DFT results

Compound, Symmetry, System, Method, Remark, Result, expt.
LaVN3, P1, -, hybrid DFT (HSE06), -, calculated Eg^dir 2.01 eV, -
HfCl2F2, P2/c, -, rev-vdW-DF2, -, calculated Eg^dir 4.50 eV, -
SrBe2N2, I4/mcm, -, DFT (r2SCAN), -, hole effective mass in the heaviest direction 13.17 mₑ; hole density-of-states effective mass 6.55 mₑ; energy separation between the highest and second-highest valence bands at the VBM k-point 0.48 eV; smallest separation ΔE_min to the next band for near-edge hole states 0.10 eV; limited DOS effective mass of electrons 0.48 mₑ, -
RbCl3, R-3m, -, r²SCAN+rVV10, -, volume per atom 27.8 Å³/atom, -
YNiC, P42/mmc, -, DFT (r2SCAN), -, D_calc 5.85 g/cc; decomposition energy (negative if stable) -36 meV atom⁻¹; atomisation energy per atom 5.94 eV/atom; electronic DOS g(EF) 0.36 per eV per atom, -
Cs2SbF7, Fm-3m, "gap: own, wavelength: 589, thickness: 500", DFT (r2SCAN), -, optical anisotropy Δn (589 nm) 0.000, -
M'-YTaO4, -, -, evGW0, -, calculated band gap Eg 6.58 eV, "optical gap 5.1 eV (at an unstated temperature, from absorption and luminescence, on a powder)"
Sr3Sc2O5Te, P4/mmm, -, DFT (r2SCAN), -, electronic contribution to the dielectric constant from r2SCAN 4.67, -
Cs4HgP2, R-3m, -, r²SCAN+rVV10, -, D_calc 4.31 g/cc; decomposition energy (negative if stable) -58 meV atom⁻¹; atomisation energy per atom 2.06 eV/atom, -
ZnGeClF3, Pnma, -, r²SCAN+D4, -, total magnetic moment per atom 0.00 μB/atom, -
K2TiGeSe4, Fddd, -, r²SCAN+rVV10, -, volume per atom 31.4 Å³/atom, -
antifluorite Na2O, -, -, DFT (r2SCAN), -, volume per atom 13.8 Å³/atom, volume 14.25 Å³/atom (diffraction)
Li3Ba4Ge3As2, Pmm2, -, DFT (r2SCAN), -, intermediate plasma frequency ωp normalized to the smallest ωp 6.3, -
K4NaP3, Imm2, -, "the learned potential PET-MAD, at its own relaxed structure and not DFT's", -, volume after relaxation with a machine learning potential 27.89 Å³/atom; formation energy ΔEf with structures relaxed and evaluated by a machine-learned interatomic potential -0.329 eV/atom; ΔE_MLIP vs. competing phases (all phases MLIP-relaxed) 183 meV atom⁻¹, -
KGa2I3Br4, P1, -, r²SCAN+rVV10, -, decomposition energy (negative if stable) 15 meV atom⁻¹, -
Bi2SiO5, Cmcm, -, DFT (r2SCAN), -, calculated band gap Eg 3.29 eV, -
PbAl2S4, Cccm, -, DFT (r2SCAN), -, high-frequency dielectric constant 5.94; lowest optical phonon frequency 13 1/cm; highest phonon frequency at Γ with the non-analytical term correction 513 1/cm, -
NaRhH3, P63/mmc, -, DFT (r2SCAN), -, formation enthalpy -0.27 eV/atom, -
CuI, P4/nmm, -, optB86b-vdW, -, volume per atom 26.2 Å³/atom, CuI (F-43m): volume 29.08 Å³/atom (diffraction)
LiSnSb, F-43m, -, DFT-LDA, -, formation enthalpy -0.25 eV/atom, -
PtGe2, Pnnm, -, DFT (r2SCAN), -, D_calc 10.62 g/cc; decomposition energy (negative if stable) 17 meV atom⁻¹; atomisation energy per atom 4.79 eV/atom; electronic DOS g(EF) 0.34 per eV per atom, -
SrGa2Sn4, Amm2, -, hybrid DFT (HSE06), -, volume per atom 30.0 Å³/atom, -
La2PSe, R-3m, -, DFT (r2SCAN), -, "unscreened plasma frequency ωp from the r²SCAN functional 4.01 eV; line resistivity at 8 nm linewidth and 300 K (square cross-section, r2SCAN) 44.5 μΩ-cm; r2SCAN electron-phonon resistivity at 77 K in the Ziman approximation 3.45 μΩ-cm; phonon-limited temperature coefficient of resistivity α (300 K) 0.361 % per K; Drude mean free time of electrons at 300 K from the r2SCAN functional 14.3 fs; maximum-to-minimum directional resistivity ratio from the r²SCAN functional 1.19", -
Sc2GeO, R-3m, -, DFT (r2SCAN), -, D_calc 4.90 g/cc; electronic DOS g(EF) 0.61 per eV per atom, -
Li2CN2, P63/mmc, -, TASK, -, calculated min. direct gap minus Eg (TASK mGGA) 0.37 eV, -
MoH2, P63mc, -, DFT (PBEsol), -, ωln 24.7 meV; London penetration depth λL in the clean limit 38 nm; intrinsic coherence length ξ0 656 nm; product λ⟨ω²⟩ of EPC constant and mean square phonon frequency 1055 meV², -
Sc2MoO6, C2, -, r²SCAN+rVV10, -, D_calc 4.11 g/cc; atomisation energy per atom 6.52 eV/atom, -
CsCu2I3, Cmcm, -, r²SCAN+rVV10, without LO-TO splitting, highest-frequency Γ mode without LO–TO splitting 157 1/cm, -
nevskite (BiSe), P-3m1, -, r²SCAN+rVV10, -, D_calc 7.96 g/cc; decomposition energy (negative if stable) 5 meV atom⁻¹; atomisation energy per atom 2.98 eV/atom; electronic DOS g(EF) 0.06 per eV per atom, density 8.31 g/cm³ (nevskite)
Sr4Pt4SiP3, R3, -, DFT (PBEsol), -, electrical resistivity at 300 K 193.6 μΩ-cm, -
TiMn2B4, Immm, -, DFT (r2SCAN), -, max. atomic moment 2.35 μB; μ0M 0.90 T; absolute value of the spin polarization at EF 2 %; min(E_non-FM) − EFM 24 meV per magnetic atom, -
Cs3(NO3)I2, P21/m, -, r²SCAN+rVV10, -, D_calc 4.28 g/cc; decomposition energy (negative if stable) 35 meV atom⁻¹; atomisation energy per atom 3.46 eV/atom, -